Experimentally, SiP (Cmc21) has a band gap of 1.71 eV. When SiP (#160) is calculated with HSE06+D3(BJ), the calculated VBM–CBM gap is 0.43 eV.

When C11b Ti₂Pd (-0.75% [100] uniaxial strain) is calculated with EAM (force field) (remark: without LO-TO splitting), the highest phonon wavenumber at q = 0 (without LO–TO splitting) is 252 cm-1.

We ran r2SCAN on NaHgBiS₄ (#82) and found that its mean atomic volume is 30.3 Å³ per atom.

We ran MS0 on CuAuSn (#139) and found that its mean atomic volume is 17.5 Å³ per atom.

When MgYAlSi₂ (#156) is calculated with HSE06, the minimum optical phonon frequency ω_min at the Γ point (imaginary modes negative) is 154.7 cm-1.

When VRh (#10) (ε_biax = +1% in the (001) plane) is calculated with WC, the calculated VBM–CBM gap is 0.00 eV.

When B₂NP (#115) (at p = 2 GPa) is calculated with GFN1-xTB (tight binding), the calculated VBM–CBM gap is 2.50 eV.

We ran r²SCAN-L on TiPtCu₄ (#216) and found that its calculated VBM–CBM gap is 0.00 eV.